First-principles data

At the PBEsol level, Cs2SnBrI5 [I4mm] ((001)-plane biaxial strain: +1.2%) shows an elastic strain energy of 0.433 meV per atom and a half-trace of the in-plane stress tensor (compression negative) of 0.158 GPa. According to PET-OMat-S (machine-learned potential), Cu2ZnPbS4 [Pmn21] has a bulk modulus B_0 of 63 GPa. At the LDA level, HfZrSn2S8 [P3m1] ((0001)-plane biaxial strain: +0.8%) shows a conduction-band effective mass of 0.57 mₑ. According to HSE06@PBE, Li2TaNbO6 [R-3] (at a pressure of 2.5 GPa) has a theoretical E_gap of 4.8 eV. At the PBE0@PBE level, BeZnO2 [I-42d] shows a theoretical E_gap of 5.2 eV. At the LAK level, NiFe7 [Cmmm] (keeping the NiCu7 lattice) shows a magnetic moment of 2.5 μB/atom. At the GW (G0W0 from PBE) level, ordered AlSe0.5S0.5 [P-6m2] shows a theoretical E_gap of 2.1 eV. According to PBEsol, NbZrTi2Si4 [Pmmm] (uniaxial [001] strain of +2.4%, laterally clamped) has a mean NN distance of 2.628 Å, a distance from niobium to the closest atom in its first coordination shell of 2.709 Å and a longest Nb–neighbour distance in the first coordination sphere of 3.022 Å. According to SevenNet-l3i5 (machine-learned potential), NaLiY2S4 [Cm] has an isotropic shear modulus μ (Hill approximation) of 26.56 GPa, a modulus of elasticity (Hill average) of 66.81 GPa, a Poisson's ratio ν_H in the Hill approximation of 0.258, a longitudinal wave velocity of the polycrystalline aggregate of 5.035 km/s, a polycrystalline transverse sound velocity of 2.876 km/s and a Debye temperature from elastic constants of 341.0 K. At the PBEsol level, ordered Ge0.25Si0.75O2 [Immm] ((010)-plane biaxial strain: -1.5%) shows a conduction-band effective mass of 0.45 mₑ. According to GFN1-xTB (tight binding), Ga5AlP3As3 [Pmm2] (-2% uniaxial deformation along [001]) has an atomic volume of 23 A^3/atom. At the PET-MAD-S 1.6 (machine-learned potential) level, Ag2I3 [R-3c] (remark: without LO-TO splitting) shows a top zone-centre optical mode of 121 cm^-1. At the GW (G0W0 from PBEsol) level, cubic CaTiO3 (at a pressure of 2.5 GPa) shows a theoretical min. direct gap of 4.149 eV. When CaTiO3 (orthorhombic perovskite, Pnma) at ambient pressure is measured, the smallest direct gap is 3.5 eV (Gamma-Gamma, approximate). According to r2SCAN, Cu2ZnSnO4 [P4mm] has a DOS near E_F (about ±0.2 eV) of 0.263 states/eV per atom. At the r2SCAN level, PbBi2ZrO6 [Pmm2] shows an atomic volume of 18 A^3/atom. According to PBEsol, zinc-blende InP [F-43m] (+0.8% uniaxial deformation along [001]) has a theoretical min. direct gap of 0.527 eV. Measurements on unstrained InP (F-43m) find a band gap of 1.41 eV. According to PBE, ZrMoSiGe [Pmmm] has a DOS near E_F (about ±0.2 eV) of 0.576 states/eV per atom and an average Fermi velocity of 5.280 10⁵ m/s. According to PBE, Ga5AlAs6 [P3m1] (+0.8% uniaxial strain along [1-100]) has an elastic strain energy of 0.474 meV per atom and an axial stress under uniaxial loading (tensile positive) of 0.825 GPa. At the LDA level, NbZr3Si4 [Pmmm] (remark: doubtful: it includes the strain energy of another functional's geometry) shows a formation energy per atom of -0.6 eV atom⁻¹. According to MACE-MPA-0 (machine-learned potential), Fe2CoPdNi4 [C2/m] (-1.5% uniaxial strain along [010]) has an elastic strain energy of 1.305 meV per atom and an axial stress under uniaxial loading (tensile positive) of -2.320 GPa. According to optB88-vdW, WMoTe4 [Pm] has a formation energy per atom of -0.1 eV atom⁻¹. At the GFN1-xTB (tight binding) level, β-Ga2O3 [C2/m] shows an atomic volume of 11 A^3/atom. When it is measured, the volume is 10.44 Å³/atom (273 K, diffraction). According to PBE, In2ScAlN4 [I-42m] has a formation energy per atom of -0.7 eV atom⁻¹. At the r2SCAN level, Hf3Ge2SiN8 [Pm] (remark: doubtful) shows a harmonic average of the effective mass of holes over crystal directions of 1.479 mₑ.